Computed values

Al$_2$GaIn$_2$Sb$_5$ in No. 44
functional: PET-MAD-S 1.6+D3(BJ) (machine-learned potential)
lowest optical phonon frequency at Γ (imaginary shown as negative): 39.18 cm-1

Al2PAs in R3m
functional: PBE
lowest optical phonon frequency at Γ (imaginary shown as negative): 64.16 cm-1

CuAgBr$_2$ in No. 160
functional: PBE
lowest optical phonon frequency at Γ (imaginary shown as negative): 21.74 cm-1

ScBaGeSi in No. 38
functional: MACE-MPA-0 (machine-learned potential)
lowest optical phonon frequency at Γ (imaginary shown as negative): 96.92 cm-1

Sn$_6$CuAu$_5$ in No. 12
functional: MACE-MPA-0 (machine-learned potential)
lowest optical phonon frequency at Γ (imaginary shown as negative): 28.04 cm-1

NiCoGe$_2$Si$_2$ in No. 160
functional: PET-OMat-S (machine-learned potential)
lowest optical phonon frequency at Γ (imaginary shown as negative): 78.27 cm-1

MgSiO$_3$ in No. 12
functional: PBE
lowest optical phonon frequency at Γ (imaginary shown as negative): 164.2 cm-1
orientationally averaged electronic relative permittivity ε$_r$,∞: 3.189
measured: MgSiO3 (Pbca): electronic permittivity = 2.66 (along c, 60 K, polarised infrared reflectance)

Zr$_2$SiGe in No. 11
functional: PET-OMAD-S (machine-learned potential)
lowest optical phonon frequency at Γ (imaginary shown as negative): 124.0 cm-1

NiPtHf$_2$Ge$_2$ in No. 160
functional: PBEsol
lowest optical phonon frequency at Γ (imaginary shown as negative): 87.09 cm-1

In2Ga2AlP5 in R3m
functional: PBEsol
lowest optical phonon frequency at Γ (imaginary shown as negative): 42.18 cm-1

AlTh$_2$ in No. 140
functional: PBEsol
lowest optical phonon frequency at Γ (imaginary shown as negative): 71.48 cm-1

Al$_2$InSc$_2$N$_5$ in No. 12
functional: PET-OMAD-S (machine-learned potential)
lowest optical phonon frequency at Γ (imaginary shown as negative): 142.2 cm-1

GaInS$_3$ in No. 155
functional: PBE
lowest optical phonon frequency at Γ (imaginary shown as negative): 63.72 cm-1

MnFe2Co in P3m1
functional: MEAM (force field)
lowest optical phonon frequency at Γ (imaginary shown as negative): 89.29 cm-1

Al$_4$NiTi in No. 38
functional: PET-OMat-S (machine-learned potential)
lowest optical phonon frequency at Γ (imaginary shown as negative): 123.8 cm-1

Zr$_2$HfN$_3$ in No. 164
functional: PET-OMAD-S (machine-learned potential)
lowest optical phonon frequency at Γ (imaginary shown as negative): 122.7 cm-1

In$_2$ScYN$_4$ in No. 166
functional: MACE-MPA-0 (machine-learned potential)
lowest optical phonon frequency at Γ (imaginary shown as negative): 67.38 cm-1

VSiC$_2$ in No. 160
functional: PET-OMat-S (machine-learned potential)
lowest optical phonon frequency at Γ (imaginary shown as negative): 164.8 cm-1

Al$_4$GaAs$_4$Sb in No. 160
functional: PBE
lowest optical phonon frequency at Γ (imaginary shown as negative): 42.21 cm-1

CoPdOSe in No. 160
functional: MACE-MPA-0 (machine-learned potential)
remark: doubtful: it relaxed to a cell whose proportions differ from the given one's by over 8%
lowest optical phonon frequency at Γ (imaginary shown as negative): 73.40 cm-1

Bi$_2$Sb$_4$Se$_6$Te$_3$ in No. 12
functional: PET-OMat-S+D3(BJ) (machine-learned potential)
lowest optical phonon frequency at Γ (imaginary shown as negative): 38.87 cm-1

Mo$_2$W$_2$Nb in No. 12
functional: MACE-MPA-0 (machine-learned potential)
lowest optical phonon frequency at Γ (imaginary shown as negative): 135.2 cm-1

TaTiGe$_2$ in No. 38
functional: PET-OMat-S (machine-learned potential)
remark: doubtful
lowest optical phonon frequency at Γ (imaginary shown as negative): 104.1 cm-1

Na$_2$KCl$_3$ in No. 71
functional: PBEsol
lowest optical phonon frequency at Γ (imaginary shown as negative): 70.41 cm-1